Compound	Symmetry	Case	Functional	Volume per atom [Å^3/atom]	experimental value
marcasite FeS2	Pnnm	+1.6% uniaxial strain along [001]	r²SCAN	13.6	unstrained FeS2 (Pnnm): volume = 13.61 Å³/atom (diffraction)
Sr2SnZrO6	P4/mmm	-	rigid-ion Morse (force field)	14.0	-
ZrWMo4N6	P3m1	-	MS2	10.3	-
Rb2NiF6	Fm-3m	-	GGA-PBEsol	16.2	volume = 16.83 Å³/atom (diffraction)
hexagonal Pd2Ge	P-62m	-	GGA-PBEsol	14.8	-
211 MAX phase Zr2AlC	-	at a pressure of 3 GPa	r²SCAN	17.0	-
Hf2TiN3	P-3m1	-	PET-MAD-S 1.6 (machine-learned potential)	11.0	-
HfNb4C2N3	R3m	at a pressure of 8 GPa	SevenNet-0 (machine-learned potential)	11.1	-
ordered In0.25Ga0.75Se	P3m1	-	PBE+D3(BJ)	25.6	-
ordered Cd0.5Hg0.5Se	P3m1	-	Stillinger-Weber (force field)	27.9	-
CaFeSi2O6	C2/c	-1.5% [001] uniaxial strain	PET-OMat-S (machine-learned potential)	11.7	unstrained CaFeSi2O6 (C2/c): volume = 11.35 Å³/atom (diffraction)
Zr2CN	P3m1	-	GGA-PBE	12.6	-
Ba2GaFeO4F2	I4/mmm	-	CHGNet 0.3.0 (machine-learned potential)	13.6	-
nevskite (BiSe)	P-3m1	+0.5% biaxial strain in the (0001) plane	DFT-LDA	28.3	unstrained BiSe (Fm-3m): volume = 26.87 Å³/atom (diffraction)
ZrNb7N8	Pmmm	-	PET-OMAD-S (machine-learned potential)	10.6	-
ZnTe	P6_3mc	-	PET-MAD-S 1.6+D3(BJ) (machine-learned potential)	28.0	ZnTe (F-43m): volume = 28.22 Å³/atom (diffraction)